{"formula": "BN", "sg": "#187", "case": "+1% biaxial strain in the (0001) plane", "xc": "DFT-HSE06", "calculated Eg [eV]": 5.63, "measured": "unstrained BN (P-6m2): optical gap = 6.04 eV (deep-UV cryogenic micro-photoluminescence of the exciton)"}
{"formula": "SnSi3C4", "sg": "P-43m", "case": "-0.8% uniaxial strain along [111]", "xc": "GW (G₀W₀@PBE)", "calculated Eg [eV]": 2.39}
{"formula": "NaCl-type GaP", "xc": "PBE+D4", "DOS within ~0.2 eV of EF [states/eV per atom]": 0.526, "mean Fermi velocity ⟨vF⟩ [10⁵ m/s]": 8.351, "VRH shear modulus G [GPa]": 38.26, "VRH Young's modulus [GPa]": 101.6, "total energy per atom referenced to the zinc-blende (B3) structure [meV/atom]": 340.6, "ν (Hill average)": 0.328, "measured": "GaP (F-43m): shear modulus = 56.5 GPa, Poisson's ratio = 0.31 (single crystal); GaP (zincblende, F-43m): Young's modulus = 142.9 GPa (isotropic polycrystal average)"}
{"formula": "Ru2GdSi2", "sg": "#139", "xc": "DFT-PBEsol", "a-axis length [Å]": 4.145, "c-axis lattice parameter [Å]": 9.559, "mass density [g/cm³]": 8.402, "avg. NN distance rNN [Å]": 2.521, "measured": "a = 4.165, c = 9.613 Å (tetragonal ThCr2Si2-type, 300 K, neutron powder diffraction)"}
{"formula": "Hg4TeO7", "sg": "#216", "xc": "DFT (LDA)", "remark": "doubtful", "avg. NN distance rNN [Å]": 2.020}
{"formula": "SnHfSr2O6", "sg": "#12", "xc": "DFT-PBEsol", "aggregate shear-wave velocity VS [km/s]": 3.389, "θD from elastic constants [K]": 474.3}
{"formula": "Cu2AgPt", "sg": "#166", "case": "+1.6% uniaxial strain along [0001], other dimensions held", "xc": "vdW-DF-C09", "DOS within ~0.2 eV of EF [states/eV per atom]": 0.369}
{"formula": "Zr2SrBaTe6", "sg": "#187", "xc": "revPBE", "DOS within ~0.2 eV of EF [states/eV per atom]": 0.420}